Calculated properties

rSCAN gives Y2PCl3 (P4/mmm) a density of states within about 0.2 eV of the Fermi energy of 0.171 states/eV per atom.
r2SCAN+D3(BJ) gives Nb2SSe2Te (P3m1) a calculated density of 6.161 g cm⁻³, an average distance from each atom to its closest neighbor of 2.588 angstrom, a length of lattice vector a of 3.474 angstrom, a unit-cell parameter c of 12.98 angstrom and a mean Nb-site bond distance (CN = 6) of 2.617 angstrom.
PET-OMAD-S (machine-learned potential) gives TaNbCSi (R3m) a ΔHf of -0.51 eV/atom.
r2SCAN gives CdSnGe2O7 (C2) (-2.4% biaxial strain in the (001) plane) a length of lattice vector a of 6.746 angstrom, a unit cell dimension b of 8.461 angstrom, a unit-cell parameter c of 4.970 angstrom, a calculated density of 5.827 g cm⁻³, an average distance from each atom to its closest neighbor of 1.812 angstrom and a smallest first-neighbour distance of tin of 2.035 angstrom.
PBEsol predicts that AgCuIn4 (I422) (-3% biaxial strain in the (110) plane) has a density of states within about 0.2 eV of the Fermi energy of 0.350 states/eV per atom and a direction-averaged in-plane stress σip (positive for tension) of -4.280 GPa.
r2SCAN predicts that α-TiO (+2% biaxial strain in the (001) plane, other dimensions held) (remark: doubtful) has a density of states within about 0.2 eV of the Fermi energy of 0.274 states/eV per atom.
MACE-MPA-0 (machine-learned potential) gives Sr2RuNbO6 (P4/mmm) a GH of 64.61 GPa, a Hill-averaged Young's modulus of 169.9 GPa, a stiffness matrix element C11 of 270.2 GPa, a stiffness matrix element C12 of 101.4 GPa, a stiffness matrix element C13 of 102.3 GPa and a stiffness matrix element C33 of 228.8 GPa.
rigid-ion Morse (force field) predicts that ordered Sn0.5Si0.5O2 (R-3m) has a GH of 26.57 GPa, a Hill-averaged Young's modulus of 72.72 GPa, a stiffness matrix element C11 of 125.4 GPa, a stiffness matrix element C12 of 59.48 GPa, a stiffness matrix element C13 of 70.16 GPa and a stiffness matrix element C33 of 202.3 GPa.
r2SCAN+D3(BJ) gives Nb2WMoSe8 (Pmm2) (+0.5% biaxial strain in the (010) plane) a length of lattice vector a of 3.394 angstrom, a unit cell dimension b of 12.85 angstrom, a unit-cell parameter c of 5.882 angstrom, a calculated density of 7.104 g cm⁻³, an average distance from each atom to its closest neighbor of 2.547 angstrom and a smallest first-neighbour distance of selenium of 2.528 angstrom.
PBE predicts that B4NP3 (R3m) (remark: doubtful) has a static dielectric constant of 10.6.
RPBE predicts that SrPbSn2O6 (I-42m) (+2% uniaxial strain along [001], other dimensions held) has a computed energy band gap of 1.16 eV.
B3LYP gives BaAg2ZrTe4 (Cmm2) (+0.5% uniaxial strain along [010]) a computed energy band gap of 2.40 eV.
PBE gives InGaAl2N4 (P3m1) a length of lattice vector a of 3.255 angstrom, a unit-cell parameter c of 10.64 angstrom, a calculated density of 5.010 g cm⁻³ and an average distance from each atom to its closest neighbor of 1.947 angstrom.
LDA predicts that MoP (P-6m2) (-1.6% biaxial strain in the (0001) plane) has a density of states within about 0.2 eV of the Fermi energy of 0.343 states/eV per atom, a Fermi velocity averaged over the Fermi surface of 6.916 10⁵ m/s, an energy relative to the unstrained structure of 9.409 meV per atom and a direction-averaged in-plane stress σip (positive for tension) of -6.997 GPa.
LDA predicts that SbTe4 (P4/mcc) (remark: doubtful) has a density of states within about 0.2 eV of the Fermi energy of 0.430 states/eV per atom.
PBE+U predicts that K2VF6 (Cmcm) has a net magnetic moment μ of 0.11 μB/atom.
PBEsol gives EuGaO3 (C2/m) (-1.6% uniaxial strain along [100]) a length of lattice vector a of 12.70 angstrom, a unit cell dimension b of 3.698 angstrom, a unit-cell parameter c of 5.831 angstrom, a calculated density of 6.552 g cm⁻³, an average distance from each atom to its closest neighbor of 1.972 angstrom and a smallest first-neighbour distance of europium of 2.283 angstrom.
PBEsol gives CaPbO2 (Pmma) a hole eff. mass (directional harmonic avg.) of 0.323 m₀, a GH of 19.83 GPa, a Hill-averaged Young's modulus of 54.01 GPa, a Poisson's ratio (Hill) of 0.362 and a longitudinal wave speed cL in a polycrystal of 3.545 km/s.
MACE-MPA-0 (machine-learned potential) predicts that ordered Ta0.5Nb0.5C (P-6) has a ΔHf of -0.07 eV/atom.
r2SCAN predicts that Na3YF6 (Fm-3m) has an average electron effective mass of 0.61 m₀.
LDA (VWN) gives a sheet of MoReS4 a density of states within about 0.2 eV of the Fermi energy of 0.553 states/eV per atom.
In the lab, unstrained LiO (P63/mmc) shows a volume of 8.37 Å³/atom (diffraction). PBEsol gives Föppl-structure LiO (+0.75% biaxial strain in the (0001) plane) a volume per atom of 8.1 Å³ per atom.
optB88-vdW gives ordered Hf0.5Ti0.5Si (P21/m) a density of states within about 0.2 eV of the Fermi energy of 0.286 states/eV per atom.
PBE gives RbKRhF6 (F-43m) (-0.75% uniaxial strain along [001]) a density of states within about 0.2 eV of the Fermi energy of 0.801 states/eV per atom, a spin polarisation near the Fermi level of -99.59 % and a max. atomic spin moment ms of 0.678 μB.